Calculated properties

Task: estimate the HSE result for Sc6WN8 [Fmm2].
Answer: calculated least direct gap 1.55 eV

Q: What does HSE give for SrB₂O₃F₂ [P31m]?
A: The calculated least direct gap is 9.28 eV and the calculated band gap with spin-orbit coupling is 9.16 eV.

Q: What does HSE give for ordered NdGa₀.₅Al₀.₅O₃ [P2₁/c] (remark: 4f levels left out)?
A: The calculated least direct gap is 6.29 eV and the calculated band gap with spin-orbit coupling is 6.21 eV.

Q: What does r²SCAN give for Na₁₆Ce₉O₂₅(O₂) [Cm]?
A: The calculated least direct gap is 2.20 eV.

Task: estimate the HSE result for GaAl₂As₂P [Cmc2₁].
Answer: calculated least direct gap 2.37 eV, density 3.82 g/cm³ and energy above competing phases 21 meV/atom

Task: estimate the HSE result for Cs2ZnO2 [I4/mmm].
Answer: calculated least direct gap 3.52 eV and calculated band gap with spin-orbit coupling 3.44 eV

Q: What does HSE give for AlSi₃N [Cc]?
A: The calculated least direct gap is 1.60 eV.

Q: What does HSE give for Hg3Ti5Br10 [P21/m]?
A: The calculated least direct gap is 0.66 eV and the calculated band gap with spin-orbit coupling is 0.60 eV.

Task: estimate the r²SCAN+U+rVV10 result for CoMnO₄ [Pmm2].
Answer: calculated least direct gap 0.96 eV

Q: What does HSE give for LiSi2N3 [Cmc21]?
A: The calculated least direct gap is 6.97 eV.

Task: estimate the HSE result for NaGeN [P6₃mc].
Answer: calculated least direct gap 3.03 eV

When LaAlO3 (perovskite, R-3c) is measured, the band gap is 5.6 eV.
Task: estimate the HSE result for LAO [Imma].
Answer: calculated least direct gap 5.20 eV

Task: estimate the HSE result for K₃LiCaCl₆ [R-3c].
Answer: calculated least direct gap 6.79 eV

Task: estimate the r²SCAN result for PbTi₃O₇ [P2₁/m].
Answer: calculated least direct gap 2.70 eV

Q: What does HSE give for Li₂In₅As₃Te₄ [I-4m2]?
A: The calculated least direct gap is 1.23 eV and the calculated band gap with spin-orbit coupling is 1.01 eV.

Q: What does HSE06+D3 give for CaSnS2 [P21/m]?
A: The calculated least direct gap is 2.45 eV and the density is 4.07 g/cm³.

Task: estimate the r²SCAN result for Cu₂ZnHfTe₄ [I-4].
Answer: calculated least direct gap 1.23 eV

Task: estimate the HSE result for KNbN₂ [C2/c].
Answer: calculated least direct gap 3.15 eV

Q: What does HSE give for AgMg₂AlTe₄ [I-42m]?
A: The calculated least direct gap is 2.68 eV and the calculated band gap with spin-orbit coupling is 2.45 eV.

In experiments on TeO2 (alpha-TeO2 (paratellurite), P41212), the smallest direct gap is 3.79 eV (powder, diffuse reflectance spectroscopy).
Q: What does HSE give for tellurium dioxide [P3₂21]?
A: The calculated least direct gap is 4.10 eV.

Task: estimate the HSE result for Al2V3O8 [P43212].
Answer: calculated least direct gap 1.51 eV

Task: estimate the r²SCAN+rVV10 result for Sn₂Nb₂O₇ [P2₁].
Answer: calculated least direct gap 2.22 eV

Q: What does HSE give for K₆LiAl₃Ge₂O₁₂ [P1]?
A: The calculated least direct gap is 4.86 eV and the calculated band gap with spin-orbit coupling is 4.86 eV.

Task: estimate the HSE result for Mg3B2N4 [I213].
Answer: calculated least direct gap 4.96 eV, density 2.20 g/cm³ and energy above competing phases 140 meV/atom